Calculated properties

Br2GaI in C2/m, pressurized to 2 GPa; LDA (remark: without LO-TO splitting); ω_max(Γ) 316 1/cm
Ba3Nb2O9Sr in P-3m1, (0001)-plane biaxial strain: -2.4%; PBEsol; average volume per atom 15.1 Å³/atom; vs expt.: unstrained Ba3Nb2O9Sr (P63/mmc): volume = 16.33 Å³/atom (diffraction)
CdPb5S5Se in P3m1, uniaxial [0001] strain of +2%, laterally clamped; r2SCAN; strain energy per atom 2.544 meV atom⁻¹; uniaxial stress σ (positive in tension) 1.417 GPa
ordered K0.5Na0.5LiS in P4mm; HSE06; a 4.138 Å; unit-cell parameter c 7.031 Å; density 1.932 g cm⁻³; average nearest-neighbor distance 2.653 Å
Cu4RbS3 in P4/mmm; PET-OMAD-S (machine-learned potential); bulk modulus B 49 GPa
Mn2Mo in I4/mmm; PBEsol; formation enthalpy 0.15 eV per atom
CaLaAsS in R3m; PET-OMAD-S (machine-learned potential); Voigt–Reuss–Hill shear modulus 28.35 GPa; Hill-averaged Young's modulus 73.70 GPa; stiffness matrix element C11 98.86 GPa; stiffness matrix element C12 43.87 GPa; stiffness matrix element C13 46.86 GPa; stiffness matrix element C33 81.50 GPa
CdGaZr4 in I422, uniaxial [110] strain of +2%, laterally clamped; MACE-MPA-0 (machine-learned potential); wavenumber of the lowest-lying optical phonon at the Brillouin zone centre (negative if imaginary) 44.64 1/cm